Calculated properties

DFT-PBEsol gives Ag8V in I4/mmm (AFM, alternating (001) planes) a calculated electronic band gap of 0.00 eV.
hybrid DFT (HSE06) predicts that Hg3Mg2SSe4 in R3m has a calculated electronic band gap of 0.77 eV.
DFT (LDA) gives NiPtF2 in R-3m a calculated electronic band gap of 0.00 eV.
SCAN predicts that Si4CSn3 in Pmm2 (under biaxial strain of +1% in the (001) plane) has a calculated electronic band gap of 0.00 eV.
hybrid DFT (HSE06) gives AlPt2Hf in Fm-3m a calculated electronic band gap of 0.00 eV.
HISS predicts that Al2PtCo3Ru2 in Pmmm has a calculated electronic band gap of 0.00 eV.
GW (G0W0 from HSE06) gives PtZrS4 in P2/m (under uniaxial strain of -0.5% in the [001] direction) a calculated electronic band gap of 1.79 eV.
DFT (r2SCAN) predicts that Cu6LuSe8 in Fm-3m has a calculated electronic band gap of 0.00 eV.
Measurements on In2Zn5S8 (P3m1) find a band gap of 2.88 eV (powder, diffuse reflectance). hybrid DFT (HSE06) predicts that In2Zn5S8 in I-4m2 has a calculated electronic band gap of 2.66 eV.
DFT-PBEsol gives CdMg3S4 in P-43m a calculated electronic band gap of 2.62 eV.
r2SCAN+SOC gives Ni2NbTaSi2 in Pmn21 (P = 4 GPa) a calculated electronic band gap of 0.00 eV.
In experiments on SnTe (rock salt, Fm-3m), the band gap is 0.18 eV. DFT (r2SCAN) predicts that SnTe in P63/mmc (B4-type starting model) has a calculated electronic band gap of 0.48 eV.
DFT-PBEsol gives GaIr2U2 in P4/mbm a calculated electronic band gap of 0.00 eV.
HISS predicts that C16H8Br8GaS4Se8 in C2/c (+1% axial strain along [001] at fixed cross-section) has a calculated electronic band gap of 0.00 eV.
DFT-PBEsol predicts that IrRh2Fe3Pd2 in Fmmm has a calculated electronic band gap of 0.00 eV.
DFT (LDA) gives TiTa2NiSi4 in Pmm2 (at 1.5 GPa) a calculated electronic band gap of 0.00 eV.
hybrid DFT (HSE06) predicts that ScTa2Ga4 in I4/mmm (-1.5% biaxial strain in the (001) plane) has a calculated electronic band gap of 0.00 eV.
optB86b-vdW predicts that Pt3Ag2IrMo2 in Pmm2 has a calculated electronic band gap of 0.00 eV.
DFT (LDA) predicts that AgCu in R-3m (-1.5% uniaxial strain along [0001]) has a calculated electronic band gap of 0.00 eV.
HSE06+D3(BJ) gives V2SnS5Te in P3m1 (under biaxial strain of +1% in the (0001) plane) a calculated electronic band gap of 0.00 eV.
When TaN (Fm-3m) is measured, the band gap is 0 eV (NaCl type, a metal, no gap). hybrid DFT (HSE06) predicts that rock salt TaN has a calculated electronic band gap of 0.00 eV.
HSEsol predicts that a two-dimensional (2D) nanosheet of W2S3Te has a calculated electronic band gap of 2.19 eV.
HSEsol predicts that Ba5Sn in P4/mmm has a calculated electronic band gap of 0.00 eV.
hybrid DFT (HSE06) gives Au4ScCa3 in P4/mmm (under biaxial strain of -4.5% in the (001) plane) a calculated electronic band gap of 0.00 eV.